Benchmark for Yb3GeO (Pnma)

Volume: calculated: r2SCAN+rVV10 19.95 Å³/atom; DFT-r2SCAN 20.31 Å³/atom | lab: 21.44 Å³/atom (diffraction)